[r2SCAN+rVV10] U2PS [R-3m]: average volume per atom = 22.1 A^3/atom
[a study of an altermagnet's splitting in HSE06 (with r2SCAN+U's k-mesh correction)] tetragonal LiMnO2 [I41/amd]: mean altermagnetic spin-splitting energy calculated with the HSE06 hybrid functional = 0.078 eV
[r²SCAN] orthorhombic TiMoB3 [No. 63]: shear modulus = 237.7 GPa, E = 561 GPa
[r2SCAN+U] Mn3O5 [P2/m]: ρ_calc = 4.75 g/cm3, energy above the convex hull of competing phases = 81 meV per atom
[r²SCAN] triclinic HgFeF6 [No. 2]: ΔHf = -2.00 eV atom⁻¹
[r²SCAN] hexagonal ScNi2Si [No. 194]: computed bandgap energy = 0.00 eV
[HSE] Co2GeO4 [Fd-3m]: ΔHf = -1.63 eV atom⁻¹
[r²SCAN] Sr3Al2P4 [C2/c]: magnetic moment per atom = 0.00 Bohr magnetons per atom
[HSE] hexagonal InAl2P3 [No. 169]: magnetic moment per atom = 0.00 Bohr magnetons per atom
[r2SCAN+rVV10] orthorhombic germania [No. 58]: ΔHf = -1.79 eV atom⁻¹ [measured: GeO2 (P3121): formation enthalpy = -550 kJ/mol (298 K, thermochemical tables)]
[r²SCAN] orthorhombic YMnIn [No. 62]: maximum magnetic moment on an individual atom = 4.13 μ_B, μ0M = 0.00 T, absolute value of the spin polarization at EF = 0.0 %, FM stabilisation energy against the most favourable competing order = -27 meV per magnetic atom
[the RPA on formation and cohesion (on PBEsol's orbitals)] B20 cobalt monosilicide [No. 198] (remark: from ferromagnetic hcp Co): formation energy in the random phase approximation = -0.49 eV atom⁻¹ [measured: formation enthalpy = -24 kcal/mol (FeSi type)]